First-principles data

HSE06 predicts that a neutral Mg-on-Ca antisite in CaMg2PBi (space group P3m1) (45-atom cell, from the pure elements) (remark: doubtful: it includes the strain energy of another functional's geometry) has an energy of formation of 1.92 eV. PBEsol gives SnTa4C2P (space group P-6m2) a bulk modulus K of 212 GPa. r2SCAN predicts that Na replacing Y in M'-TaYO4 (substituted fraction x = 1/4) has a total spin moment ms of the cell of 2 μB and a largest atomic spin magnetic moment of 0.472 μB. LDA gives YRhPt intermetallic (space group C2/m) a density of states within about 0.4 eV of the Fermi energy of 0.759 states/eV per atom. WC predicts that Nb replacing Mg in NaCl-type MgSe (substituted fraction x = 1/16) has a total spin moment ms of the cell of 3 μB and a largest atomic spin magnetic moment of 1.792 μB. r²SCAN+rVV10 predicts that a neutral native As interstitial in Ga3In4As4Sb3 (space group Cm) (42-site supercell) has a theoretical E_LUMO − E_HOMO of 0.000 eV. HSE06 predicts that Mg replacing Zn in SrPtZn intermetallic (space group P6_3/mmc) (substituted fraction x = 1/8) (remark: doubtful) has a density of states within about 0.4 eV of the Fermi energy of 0.288 states/eV per atom. MACE-MPA-0 (machine-learned potential) predicts that LiSc4AgZn2 intermetallic (space group C2/m) has a volume of 19.5 Å³/atom. r²SCAN+SOC gives the (110) surface plane of BaLa3 intermetallic (space group P4/mmm) (film 13.1 angstroms in thickness) a density of states within about 0.2 eV of the Fermi energy of 1.721 states/eV per atom. PBEsol gives the (010) surface plane of Sr2IrAuIn4 intermetallic (space group Amm2) (film 6.7 angstroms in thickness) a surface energy σ of 0.96 J/m^2. r2SCAN gives Ni replacing Co in barium gadolinium cobalt oxide (BaGd2CoO5) (space group Immm) (substituted fraction x = 1/4) a substitution energy E_sub of -0.08 eV. r2SCAN predicts that the (101) surface of Mg2La3In (space group P4/mmm) (14.8 Å film) has a density of states within about 0.2 eV of the Fermi energy of 1.020 states/eV per atom. In the lab, Mn3Sn (P63/mmc) shows an ordered moment of 3 μB (for Mn, by neutron diffraction). PBEsol+SOC gives Mn3Sn intermetallic (space group P6_3/mmc) a density of states within about 0.2 eV of the Fermi energy of 1.071 states/eV per atom, a largest atomic spin magnetic moment of 1.638 μB and a magnitude of the largest atomic orbital magnetic moment of 0.020 μB. PBEsol gives Mo replacing Bi in rhombohedral double perovskite TaBiBa2O6 (substituted fraction x = 1/4) a total spin moment ms of the cell of 3 μB and a largest atomic spin magnetic moment of 1.760 μB. SevenNet-0 (machine-learned potential) predicts that W3Pt intermetallic (space group Pm-3n) has a heat of formation of -0.13 eV per atom. AM05 gives Ni replacing Co in MgLaCoAl2 intermetallic (space group P4/mmm) (substituted fraction x = 1/8) a density of states within about 0.4 eV of the Fermi energy of 0.434 states/eV per atom. r2SCAN predicts that NiSbAs (space group Pmn21) has a theoretical bandgap of 0.00 eV. r²SCAN+D3(BJ) gives Na replacing Mg (site 2 of 2) in ordered Mg0.75Cd0.25O (space group Pmn2_1) (substituted fraction x = 1/12) a total spin moment ms of the cell of 1 μB and a largest atomic spin magnetic moment of 0.166 μB. SevenNet-l3i5 (machine-learned potential) predicts that Mg3La3Pd2In (space group P-62m) has a heat of formation of -0.56 eV per atom. HSE06 predicts that IrBi2 intermetallic (space group C2/m) has a density of states within about 0.2 eV of the Fermi energy of 0.416 states/eV per atom. r2SCAN predicts that Mg replacing Tl in thallium palladium selenide (Tl2Pd3Se4) (space group Fmmm) (substituted fraction x = 1/8) has a substitution energy E_sub of 0.62 eV. r2SCAN gives Sn replacing Si in palladium silicide (Pd4Si) (space group Fdd2) (substituted fraction x = 1/6) (remark: doubtful: it includes the strain energy of another functional's geometry) a substitution energy E_sub of 0.80 eV. HSE06 gives a thin (110)-oriented layer of YScPd2 intermetallic (film thickness ~7 Å) a density of states within about 0.2 eV of the Fermi energy of 0.502 states/eV per atom. HISS gives the (11-20) surface plane of RuCo3 intermetallic (space group P-6m2) (film 3.8 angstroms in thickness) a total magnetic moment per atom of 2.01 μB/atom. PBEsol gives P replacing O (site 7 of 9) in lanthanum tungsten oxide (La2W2O9) (space group P-1) (substituted fraction x = 1/18) a substitution energy E_sub of 6.25 eV. PET-OMat-S (machine-learned potential) gives MnRhNiAl intermetallic (space group F-43m) a heat of formation of -0.54 eV per atom. LDA gives a thin (0001)-oriented layer of scandium iridium silicide (Sc4Ir2Si) (thickness: approx. 15 Å, indexing: ordered cell) a work function Φ of 2.86 eV. PBEsol predicts that Ni replacing Au (next to 1 Au, 4 Bi, 4 Cu and 1 Sn) in Au2Cu2SnBi intermetallic (space group I4mm) (substituted fraction x = 1/10) has a density of states within about 0.4 eV of the Fermi energy of 0.344 states/eV per atom. PBEsol predicts that the (010) surface of KHO (space group P21/c) (9.8 Å film) has a theoretical bandgap of 2.96 eV. ωB97X gives Se substituting for I (next to 2 Ga, 3 K and 1 Na) in K2NaGaI4 (space group P2/m) (6.25% Se) (remark: doubtful: the cell's symmetry or starting geometry may have kept it from a lower structure) a theoretical largest gap near EF of 4.498 eV, a theoretical E_LUMO − E_HOMO of 4.498 eV and a largest atomic spin magnetic moment of 0.247 μB. r2SCAN gives a neutral Ru antisite on the La site in strontium lanthanum ruthenium germanide (SrLaRu2Ge2) (space group P4mm) (relative to the pure elements, supercell of 24 atoms) an energy of formation of 4.10 eV. HSE06 gives the (100) surface plane of ordered Cd0.5Zn0.5S (space group P-4m2) (film 13.8 angstroms in thickness) a surface energy σ of 0.42 J/m^2.